Simulation summary

With PBEsol+D3(BJ), we obtain for corundum-type In2O3 (R-3c) a volume of 13 Å³/atom. As measured, In2O3 (R-3c) has a volume of 12.61 Å³/atom (diffraction).
Calculations on a neutral Li interstitial in Mg4ZnO5 (R-3m) (40-atom cell, from the pure elements) with SevenNet-0 (machine-learned potential) yield a defect formation energy of 2.7 eV.
Calculations on rock-salt MgSe (110) (t_film = 9.7 Å) with DFT (PBE) yield a surface energy σ of 0.7 J/m².
Calculations on InCuAuCo (110) (No. 216) (t_film = 4.3 Å) with AM05 (remark: doubtful) yield a magnetization M of 0.3 Bohr magnetons per atom.
Calculations on a (010)-oriented film of WTaSi₄ (~8 Å slab cut parallel to the {001} planes of the tetragonal parent structure) with DFT (PBE) yield an E_vac − EF of 4.2 eV.
With DFT (PBE), we obtain for Ru₂TiTa (110) (No. 123) (t_film = 8.8 Å) a N(E) within ~0.2 eV of EF of 0.762 states/eV per atom.
Calculations on a (001)-oriented film of MgO (thickness: approx. 8 Å) with DFT (PBEsol) yield an ionization potential of 5.4 eV.
With PET-OMat-S (machine-learned potential), we obtain for GaInSb₂ (100) (No. 31) (t_film = 8.9 Å) a surface energy σ of 0.4 J/m².
Calculations on SnNiAs₂ (No. 160) with PET-OMat-S (machine-learned potential) yield a volume of 23 Å³/atom.
With HSEsol, we obtain for Te (0001) (No. 152) (t_film = 8.0 Å) a calculated band gap of 0.0 eV. When bulk Te (P3121) is measured, the band gap is 0.33 eV (0 K, direct).
Calculations on Ga₂In₃P₃As₂ (010) (No. 8) (t_film = 8.3 Å) with HSE06@PBE yield a CBM depth below vacuum of 3.7 eV.
With DFT (PBE), we obtain for rock-salt ZrC a volume of 13 Å³/atom. Measurements on it find a volume of 12.98 Å³/atom (298 K, diffraction).